{"formula": "As2Ga4PSb", "sg": "I-4", "xc": "DFT (PBEsol)", "volume [Å³/atom]": 23.3}
{"formula": "AuIRb2", "sg": "Cmcm", "xc": "DFT (PBEsol)", "volume [Å³/atom]": 41.8}
{"formula": "GaMgRu", "sg": "Pmmm", "case": "+1.6% biaxial strain parallel to (100)", "xc": "r²SCAN+rVV10", "volume [Å³/atom]": 18.2}
{"formula": "Al2In3SbTe6", "sg": "C2/m", "xc": "SevenNet-0 (machine-learned potential)", "volume [Å³/atom]": 30.9}
{"formula": "dhcp palladium", "sg": "P63/mmc", "case": "+1.6% [11-20] uniaxial strain", "xc": "HSE06 hybrid DFT", "volume [Å³/atom]": 14.9, "expt.": "unstrained Pd (Fm-3m): volume 14.71 Å³/atom (diffraction)"}
{"formula": "Cu2LaMg2", "sg": "I4/mmm", "xc": "MS1", "remark": "doubtful: the cell isn't fully relaxed", "volume [Å³/atom]": 20.9}
{"formula": "monoclinic barium carbonate", "xc": "r2SCAN meta-GGA", "volume [Å³/atom]": 15.7, "expt.": "BaCO3 (Pnma): volume 15.19 Å³/atom (diffraction)"}
{"formula": "Sb2Si2TaV", "sg": "P4mm", "xc": "r2SCAN meta-GGA", "volume [Å³/atom]": 17.3}
{"formula": "Ba3O4Sr", "sg": "Cmmm", "xc": "PBEsol+D3", "volume [Å³/atom]": 19.6}
{"formula": "BiCdI6Rb", "sg": "P312", "case": "under 1.5 GPa", "xc": "r2SCAN meta-GGA", "volume [Å³/atom]": 42.9}
{"formula": "CoP2O6 (cobalt metaphosphate)", "sg": "P-31m", "xc": "DFT (PBEsol)", "remark": "not the ground state", "volume [Å³/atom]": 8.6, "expt.": "CoP2O6 (C2/c): volume 11.84 Å³/atom (diffraction)"}
{"formula": "AuSbSr", "sg": "P-6m2", "case": "+0.8% [11-20] uniaxial strain", "xc": "r2SCAN meta-GGA", "volume [Å³/atom]": 28.4, "expt.": "unstrained AuSbSr (P63/mmc): volume 27.40 Å³/atom (diffraction)"}
{"formula": "AlAsGa3P2Sb", "sg": "Pmm2", "xc": "HSE06 hybrid DFT", "volume [Å³/atom]": 23.0}
{"formula": "BaRhZn2", "sg": "R-3m", "xc": "BEEF-vdW", "volume [Å³/atom]": 24.5}
{"formula": "AsCd2Sb3Sn2", "sg": "C2", "case": "-1.5% [100] uniaxial strain", "xc": "SevenNet-l3i5 (machine-learned potential)", "volume [Å³/atom]": 34.4}
{"formula": "CMoN2Ta2", "sg": "Pm", "xc": "DFT (PBEsol)", "volume [Å³/atom]": 11.1}
{"formula": "AsCaCs", "sg": "P4/nmm", "xc": "HSE06 hybrid DFT", "volume [Å³/atom]": 37.4}
{"formula": "C5Si2Ta2Ti", "sg": "P3m1", "case": "-3% biaxial strain parallel to (11-20)", "xc": "DFT (PBEsol)", "volume [Å³/atom]": 11.9}
{"formula": "Mg2N2OSSc2", "sg": "I4/mmm", "xc": "r2SCAN meta-GGA", "volume [Å³/atom]": 12.4}
{"formula": "Sc4Se3Si", "sg": "I4/mmm", "case": "-1% [100] uniaxial strain", "xc": "DFT (PBEsol)", "volume [Å³/atom]": 19.5}
{"formula": "GeTa", "sg": "P-6m2", "xc": "TM", "volume [Å³/atom]": 16.5}
{"formula": "rocksalt barium telluride", "xc": "DFT-LDA", "volume [Å³/atom]": 40.3, "expt.": "volume 42.62 Å³/atom (diffraction)"}
{"formula": "S4Se2V2Zr", "sg": "P-3m1", "case": "-0.75% biaxial strain parallel to (0001)", "xc": "r²SCAN+rVV10", "volume [Å³/atom]": 20.2}
{"formula": "Hf4RhZn", "sg": "P4/mmm", "case": "+1% biaxial strain parallel to (001)", "xc": "optB86b-vdW", "volume [Å³/atom]": 19.0}